First-principles data

Formula  Symmetry  Case  measured  Theory  Remark  Result
CsCNS  #62  applied [010]–[001] shear of +3.6%  -  r²SCAN+rVV10  -  computed Eg 4.55 eV
CsFe2SiAs  #107  spin-polarized, FM  -  DFT-PBE  -  net magnetic moment μ 0.49 Bohr magnetons per atom
YSc2InN4  P2/m  -  -  DFT-PBEsol  -  hole effective mass (harmonic mean over directions) 0.396 m_0
ideal beta-cristobalite GeO2  Fd-3m  +1% biaxial strain in the (110) plane  -  DFT-PBEsol  -  mean biaxial stress (tension positive) 1.702 GPa
CoAgNi  #156  [0001] axis strained uniaxially by -1.5%  -  EAM (force field)  -  average volume per atom 13.3 Å³ per atom
LiMn2O2F3  Cmcm  -  -  PBE+U  -  net magnetic moment μ 0.00 Bohr magnetons per atom
RbAgO  I4/mmm  -1% biaxial strain in the (100) plane  -  PBE0@PBE  -  computed Eg 3.70 eV
ZrNi2  Fd-3m  -  -  vdW-DF-cx  without LO-TO splitting  highest phonon wavenumber at q = 0 (without LO–TO splitting) 305 cm^-1
Mn2FePdNi12  #47  -  -  PET-OMat-S (machine-learned potential)  -  formation energy from the elements -0.07 eV per atom
BaZrTe3  P63/mmc  -  -  PW91  -  computed Eg 0.00 eV
wurtzite MgTe  P63mc  -1.5% biaxial strain in the (0001) plane  unstrained MgTe (P63mc): volume = 33.00 Å³/atom (diffraction)  DFT-PBE  -  average volume per atom 33.8 Å³ per atom
Mo2Se3Te  #156  -  Mo2Se3Te (alloy, P63/mmc): optical gap = 1.42 eV (1 layer, photoluminescence peak)  PBE0@PBE  -  computed lowest direct bandgap 2.363 eV